Simulation summary

Calculations on AlC2NaO6 (No. 15) with r2SCAN+rVV10 yield a B_0 of 90 GPa.
Calculations on HfReSi (hafnium rhenium silicide) (No. 189) with DFT-PBE yield a B_0 of 218 GPa.
With DFT-r2SCAN, we obtain for La3PtAu2As3 (lanthanum platinum gold arsenide) (No. 187) a B_0 of 92 GPa.
Measurements on EuB6 (Pm-3m) find a bulk modulus of 141 GPa. Calculations on EuB6 (Pm-3m) with DFT-PBE yield a B_0 of 152 GPa.